Simulation summary

According to HSE06, the Pb3Zn2S5(010) surface in C2/m (4.1 Å thin film) has an ionisation energy of 5.91 eV. According to TASK, the MgPb3S3Se(010) surface in Cm (8.2 Å thin film) has an ionisation energy of 4.92 eV. At the r2SCAN+D3(BJ) level, a 2D sheet of ordered MoS1.5Te0.5 in P2/m (2-layer-thick film) shows an ionisation energy of 4.51 eV. According to MS0, the Cd2SPo(110) surface in I-42d (8.9 Å thin film) has an ionisation energy of 5.41 eV. At the r2SCAN+D3(BJ) level, a sheet of HfTiSe4 in C2/m (1 layer) shows an ionisation energy of 5.58 eV. According to PBEsol, the Mg2Cd2ZnS5(010) surface in Cm (4.0 Å thin film) has an ionisation energy of 6.30 eV. At the HSE06 level, the ZnTiO3(010) surface in Cmc21 (13.7 Å thin film) shows an ionisation energy of 7.07 eV. At the HLE17 level, the (100) surface of BaAgBiS3 in P21/m (8.2 Å film) shows an ionisation energy of 6.18 eV. According to HSE06, a 2D sheet of GeSe in R-3m (1-layer-thick film) (remark: doubtful) has an ionisation energy of 6.14 eV. In the lab, GeSe (orthorhombic layered, Pnma) shows an ionisation energy of 5.48 eV (XPS). According to LDA, the CsPbBr3(100) surface in Cmcm (8.9 Å thin film) has an ionisation energy of 5.84 eV. Experiment gives CsPbBr3 (perovskite, Pnma) an ionisation energy of 5.5 eV (film, ultraviolet photoelectron spectroscopy). According to SG4, the (11-20) surface of InAl4N2P3 in R3m (5.5 Å film) has an ionisation energy of 5.12 eV. At the HSE06 level, the RbCa2Cl5(100) surface in Immm (8.4 Å thin film) shows an ionisation energy of 7.52 eV.